[HSE06] monoclinic Hf2Zr3TiFeSe2 (space group Cm): calculated band gap = 0.0 eV
[HSE06] (110)-oriented tetragonal ordered Mg0.8Zn0.2Ag surface (space group P4/mmm), 9.2 Å thick: calculated band gap = 0.0 eV
[r2SCAN] tetragonal YPt2GaGe (space group P4/nmm): calculated band gap = 0.0 eV
[BLYP] (001)-oriented monoclinic MgPd2Ag6 surface (space group C2/m), 6.0 Å thick: calculated band gap = 0.0 eV
[TM] (0001)-oriented hexagonal RhZn2Ga surface (space group P63/mmc), 15.8 Å thick: calculated band gap = 0.0 eV
[HSE06] monoclinic FeCu4SeS3 (space group Cm): calculated band gap = 0.0 eV
[HSE12] YGaCO (space group C2/m): calculated band gap = 1.8 eV
[HSE06] SrAgIn2 (space group R-3m), (11-20) surface, 7.0 Å film: calculated band gap = 0.0 eV
[HSE06] (100)-oriented tetragonal Y2Zn2Al surface (space group P4/mbm), 10.4 Å thick: calculated band gap = 0.0 eV
[HSE06] double perovskite Ba2CdTeO6: calculated band gap = 3.0 eV [measured: Ba2CdTeO6 (I4/m): band gap = 3.3 eV (powder, diffuse reflectance)]
[optB88-vdW] NbRh2Al, (110)-oriented film, ca. 8 Å thick, outermost aluminum exchanged for cadmium: calculated band gap = 0.0 eV
[r2SCAN] monoclinic CdGa2SnO6 (space group C2/c): calculated band gap = 2.2 eV
[r2SCAN] (110)-oriented Heusler Ni2CuSb surface, 6.3 Å thick: calculated band gap = 0.0 eV
[OFR2] tetragonal Nb5Al3 (space group I4/mcm): calculated band gap = 0.0 eV
[LDA] RhNi3Si2 (space group Pmc21), (010) surface, 6.9 Å film: calculated band gap = 0.0 eV
[r2SCAN] Ta3Ga2N (space group P4132): calculated band gap = 0.0 eV
[HISS+SOC] Sr2CdPAs (space group Cmc21): calculated band gap = 1.6 eV
[HSE06] FrKCl2 (space group R-3m), (11-20) surface, 4.7 Å film: calculated band gap = 5.5 eV
[HSE06] Pb3SnS4 (space group R-3m), (10-10) surface, 4.8 Å film: calculated band gap = 1.2 eV
[LDA] orthorhombic Pd2Se3 (space group Cmcm) (remark: doubtful: the gap is so narrow that the bands may be crossed or inverted): calculated band gap = 0.1 eV
[PBEsol] (11-20)-oriented trigonal Sr2Ca4La surface (space group P3m1), 3.9 Å thick: calculated band gap = 0.0 eV
[HSE06] monoclinic ordered In0.6Al0.1Ga0.3P0.2As0.8 (space group C2): calculated band gap = 0.9 eV
[r2SCAN+D3(BJ)] rhombohedral titanium(IV) selenide (space group R-3m): calculated band gap = 0.0 eV [measured: TiSe2 (1T, normal state (1x1x1), P-3m1): band gap = 0.08 eV (300 K, ARPES)]
[PBEsol+SOC] hexagonal Laves phase Be2Re: calculated band gap = 0.0 eV
[HSE12] Ba2CuZn (space group Amm2): calculated band gap = 0.0 eV
[HISS] cubic lanthanum polonide (space group Fm-3m): calculated band gap = 0.0 eV
[HSE06] SrLa5In4 (space group P4/mmm), (110) surface, 11.0 Å film: calculated band gap = 0.0 eV
[r2SCAN] Ti2MoAl3, (100)-oriented film, around 8 Å in thickness, indices relative to the ordered structure's axes, outermost Al exchanged for Ga: calculated band gap = 0.0 eV
[HSEsol] (311)-oriented cubic IrSn2 surface (space group Fm-3m), 9.6 Å thick: calculated band gap = 0.0 eV [measured: bulk IrSn2 (Fm-3m): band gap = 0 eV (a metal, no gap)]
[PBEsol] CaPtSiGe2 (space group I4mm), (100) surface, 17.4 Å film: calculated band gap = 0.0 eV
[PBEsol+D3(BJ)] monoclinic InAlS3 (space group C2/m), free-standing 2D crystal, 2-layer slab: calculated band gap = 1.7 eV
[HISS] (110)-oriented monoclinic Rh2CoSe6 surface (space group C2/m), 14.3 Å thick: calculated band gap = 0.0 eV